We ran DFT-PBEsol on scandium aluminum oxide (ScAl₃O₆) (No. 148) and found that its static dielectric constant κ is 12. We ran DFT-PBEsol on indium aluminum arsenide (InAl₂As₃) (No. 44) (at the lattice parameters of InAl₂P₃) (remark: doubtful) and found that its static dielectric constant κ is 12. We ran DFT-PBEsol on magnesium zinc oxide (Mg₂ZnO₃) (No. 164) and found that its static dielectric constant κ is 9. When Al3 As1 P1 Sb1 (No. 156) is calculated with DFT-PBE (remark: doubtful), the static dielectric constant κ is 12. When rock-salt NaBr (Fm-3m) is calculated with DFT-PBE, the static dielectric constant κ is 7. Measurements on NaBr (Fm-3m) find a static permittivity of 6.27 (298 K). When yttrium indium nitride (YIn₄N₅) (No. 87) is calculated with DFT-PBEsol (remark: doubtful), the static dielectric constant κ is 41. We ran DFT-PBEsol on B2 Mg1 O6 Zr1 (No. 148) and found that its static dielectric constant κ is 13. When CsCl-type caesium auride (-1% [110] uniaxial strain) is calculated with DFT-PBE, the static dielectric constant κ is 10. We ran DFT-PBEsol on potassium sodium telluride (KNaTe) (No. 62) (at the lattice parameters of KNaSe) and found that its static dielectric constant κ is 7. When magnesium indium hafnium oxide (MgIn₂HfO₆) (No. 164) (+1.5% [112̄0] uniaxial strain) is calculated with DFT-PBEsol, the static dielectric constant κ is 20. We ran RPBE+D3 on lithium bromide (LiBr) (No. 194) and found that its static dielectric constant κ is 17. Measurements on LiBr (Fm-3m) find a static permittivity of 13.23 (293 K). We ran DFT-PBEsol on strontium zinc nitride (Sr₂ZnN₂) (No. 139) (remark: doubtful) and found that its static dielectric constant κ is 17.